{"compound": "SrPbZrTiO6", "space_group": "P4mm", "method": "DFT-PBEsol", "volume [Å³ per atom]": 13.2}
{"compound": "Au3Bi", "space_group": "Pmmn, orthorhombic", "method": "DFT-PBEsol", "volume [Å³ per atom]": 20.3}
{"compound": "wolframite InTaO4", "space_group": "P2/c, monoclinic", "method": "DFT-PBE", "volume [Å³ per atom]": 12.5, "expt.": "volume 11.98 Å³/atom (diffraction)"}
{"compound": "TiVO4", "space_group": "I-4m2, tetragonal", "method": "DFT-PBEsol", "volume [Å³ per atom]": 10.9}